crystal; space group; case; expt.; theory; remark; result
ZrTi3Zn8; P3m1, #156; Cd(Zn) (site 1 of 4), 1 in 24; -; HISS; -; "density of electronic states g(E) within roughly 0.4 eV on either side of the Fermi level 0.312 states/eV per atom; DOS spin polarization near EF -6.70 %; total spin moment ms of the cell 18.12 μB; maximum site-projected spin moment 1.625 μB"
BaWO4; C2/c, #15; Ni(W), 1 in 4; -; HSE06 hybrid DFT; -; "cell length a 5.629 Å; c 12.86 Å; avg. dopant–NN distance (4 neighbors) 1.722 Å; volume change per atom 0.046 %"
TiCoGeSi(100) surface; Pmn2_1, #31; 5.7 Å film; -; v2-sregTM; -; density of electronic states g(E) within roughly 0.2 eV on either side of the Fermi level 0.749 states/eV per atom
Ta4V5WC5; P3m1, #156; Zr(Ta) (site 2 of 4), 8.33% Zr; -; r2SCAN meta-GGA; -; "cell length a 3.016 Å; c 23.45 Å; avg. dopant–NN distance (3 neighbors) 2.243 Å; volume change per atom 0.722 %"
MgBiS2Br; C2/m, #12; -; -; r2SCAN meta-GGA; -; CBM effective mass 0.44 mₑ
TiMo3Se8; Pmm2, #25; Ti(Mo)^{0} (site 3 of 3), 48-atom cell, from the pure elements; -; r2SCAN meta-GGA; doubtful: it includes the strain energy of another functional's geometry; formation energy -0.59 eV
AlInGa10P8As4; Cm, #8; -; -; SevenNet-0 (machine-learned potential); -; bulk modulus B0 69 GPa
Mg3Cd3S4Te2; Pm; neutral Mg vacancy (site 1 of 3), 24-atom cell; -; optB88-vdW; doubtful: the moment doesn't fit the electron count, so bands are partly filled on this k-mesh; "total spin moment ms of the cell 1.109 μB; maximum site-projected spin moment 0.286 μB"
Sc3Sn; Pm-3m; (111) surface, 5.1 Å film; -; rev-vdW-DF2; -; density of electronic states g(E) within roughly 0.2 eV on either side of the Fermi level 1.588 states/eV per atom
Sc5ZrRh4; P4/mmm; (110) surface, 6.8 Å film; -; HSE06 hybrid DFT; doubtful; density of electronic states g(E) within roughly 0.2 eV on either side of the Fermi level 0.584 states/eV per atom
LiAgIn4Se6I2; P1, #1; -; -; r2SCAN meta-GGA; doubtful: it includes the strain energy of another functional's geometry; mixing energy relative to AgIn2Se3I and LiIn2Se3I in the Cm structure -0.134 meV atom⁻¹
Pt2Ni3(101) surface; I4/mmm, #139; 5.3 Å film; -; r2SCAN meta-GGA; -; work function Φ 4.96 eV
Cd3HgS3Se; Cm, #8; Ga(Hg), 1 in 4; -; HSE06 hybrid DFT; -; "computed largest energy gap near the Fermi level 1.030 eV; computed E_LUMO − E_HOMO 0.000 eV"
Sc2Ni5Cu5; Pmmm, #47; Va(Sc)^{0} (next to 10 Cu and 8 Ni), 24-atom cell, from the pure elements; -; r2SCAN meta-GGA; -; formation energy 3.63 eV
La4Cu4O4SSe3; P4mm; neutral Se vacancy (site 2 of 2), 32-atom cell; -; HSE06 hybrid DFT; -; "computed largest energy gap near the Fermi level 1.996 eV; computed E_LUMO − E_HOMO 1.996 eV"
Nb2CrRuN2; P4mm; neutral N vacancy (next to 1 Cr and 5 Nb), 24-atom cell; -; DFT (PBEsol); -; "density of electronic states g(E) within roughly 0.4 eV on either side of the Fermi level 0.733 states/eV per atom; DOS spin polarization near EF 2.66 %; total spin moment ms of the cell 1.416 μB; maximum site-projected spin moment 0.999 μB"
Cu5Zn6(010) surface; Immm, #71; 9.4 Å film; -; SG4; doubtful: it includes the strain energy of another functional's geometry; surface energy σ 1.57 J m-2
Sn5Ge3O8; Pmm2, #25; -; -; GW (G₀W₀@r2SCAN); -; computed band gap 0.60 eV
Ag8Sn; I4/mmm; (001) surface, 4.1 Å film; -; r2SCAN meta-GGA; -; computed band gap 0.00 eV
HfZrTiNi4AsP3; Pm; -; -; r2SCAN meta-GGA; -; "ρ_calc 7.599 g/cc; mean distance to the closest neighbouring atom 2.378 Å; cell length a 6.132 Å; b lattice parameter 3.651 Å; c 7.029 Å; conventional-cell β 90.37 degrees"
AuCu3-type UPb3; -; -; ordered moment 1.7 μB (polycrystal, for U, 4.2 K, powder neutron diffraction); DFT-LDA; not the ground state; "density of electronic states g(E) within roughly 0.4 eV on either side of the Fermi level 2.075 states/eV per atom; DOS spin polarization near EF 61.72 %; maximum site-projected spin moment 2.180 μB"
Mg2In5Bi; Pbam, #55; -; -; HSEsol; -; density of electronic states g(E) within roughly 0.4 eV on either side of the Fermi level 0.391 states/eV per atom
Hf18BiSi11; Amm2, #38; -; -; r2SCAN+SOC; -; density of electronic states g(E) within roughly 0.4 eV on either side of the Fermi level 0.590 states/eV per atom
ZrRu2Sn; P4/mmm, #123; Va(Sn)^{0}, 32-atom cell, from the pure elements; -; WC; doubtful: it includes the strain energy of another functional's geometry; formation energy 4.08 eV